Simulation summary

| Formula | Space group | Case | experiment | Functional | Remark | Result |
|---|---|---|---|---|---|---|
| Ac2SiBr2 | - | neutral silicon antisite on the bromine site (SiBr) in a sheet, 35-atom cell | - | HISS | doubtful: the k-mesh, or the interpolation on it, may be too coarse | calculated widest gap in the density of states around EF 0.775 eV |
| magnesium titanium oxide (Mg6TiO8) | Fm-3m, no. 225 | - | - | DFT-r2SCAN | - | calculated widest gap in the density of states around EF 4.133 eV; calculated occupied-unoccupied gap 4.133 eV |
| LiAlO2 | I41/amd | Hg substituting for Al, 1 in 10 | - | DD-RSH-CAM | - | calculated widest gap in the density of states around EF 4.400 eV; calculated occupied-unoccupied gap 3.136 eV; total spin magnetic moment of the cell 1 μ_B; maximum site-projected spin moment 0.260 μ_B |
| Sr2PAt | R-3m, no. 166 | silicon substituting for phosphorus (SiP), 1 in 7 | - | DFT-HSE06 | doubtful | calculated widest gap in the density of states around EF 0.982 eV |
| H4MnO2Cl2 | C2/m, no. 12 | - | - | DFT-HSE06 | not the ground state | calculated widest gap in the density of states around EF 5.059 eV; calculated occupied-unoccupied gap 5.059 eV; maximum site-projected spin moment 4.593 μ_B |
| Ga5AlP5As | P3m1 | neutral Ga vacancy (site 1 of 5), 48-atom cell | - | LAK | doubtful: the moment doesn't fit the electron count, so bands are partly filled on this k-mesh | calculated widest gap in the density of states around EF 1.583 eV; calculated occupied-unoccupied gap 0.000 eV |
| Si5CGe4 | I-4 | neutral C vacancy, 40-atom cell | - | DFT-HSE06 | - | calculated widest gap in the density of states around EF 0.244 eV; calculated occupied-unoccupied gap 0.000 eV |
| Ag2GeS3 | Cm, no. 8 | rhodium substituting for germanium (RhGe), 1 in 6 | undoped Ag2GeS3 (Cmc21): band gap = 2.04 eV (powder, UV-vis diffuse reflectance) | DFT-HSE06 | - | calculated widest gap in the density of states around EF 0.622 eV; calculated occupied-unoccupied gap 0.000 eV |
| ordered ZnSn0.5Ge0.5N2 | I-4, no. 82 | gallium substituting for germanium (GaGe), 1 in 5 | - | r2SCAN+rVV10 | - | calculated widest gap in the density of states around EF 1.081 eV; calculated occupied-unoccupied gap 0.000 eV |
| radium zirconium tin oxide (Ra2ZrSnO6) | Fm-3m, no. 225 | - | - | rev-vdW-DF2 | - | calculated widest gap in the density of states around EF 3.783 eV; calculated occupied-unoccupied gap 3.783 eV |
| kesterite ZnCu2GeTe4 | - | sulfur substituting for tellurium (STe), 1 in 16 | - | DFT-HSE06 | doubtful | calculated widest gap in the density of states around EF 0.598 eV |
| ordered Hf0.5Zr0.25Ti0.25Se2 | P3m1, no. 156 | - | - | HSE06+D3(BJ) | - | calculated widest gap in the density of states around EF 0.693 eV; calculated occupied-unoccupied gap 0.693 eV |
| cesium palladium hydride (Cs2PdH2) | I4/mmm, no. 139 | - | - | SCAN+rVV10 | - | calculated widest gap in the density of states around EF 1.564 eV; calculated occupied-unoccupied gap 1.564 eV |
| Ca3AsP2 | P-62m, no. 189 | neutral native arsenic interstitial (As_i), 36-atom cell | - | DFT-r2SCAN | - | calculated widest gap in the density of states around EF 0.506 eV; calculated occupied-unoccupied gap 0.000 eV |
| TaSrNO2 | I4cm, no. 108 | yttrium substituting for strontium (YSr), 1 in 8 | undoped TaSrNO2 (tetragonal perovskite, I4/mcm): band gap = 2.1 eV (powder, diffuse reflectance) | DFT-HSE06 | - | calculated widest gap in the density of states around EF 2.484 eV; calculated occupied-unoccupied gap 0.000 eV |
| BaP2O4H4 | Ccce | F substituting for O, 1 in 16 | - | HSE06+D3(BJ) | doubtful | calculated widest gap in the density of states around EF 2.788 eV |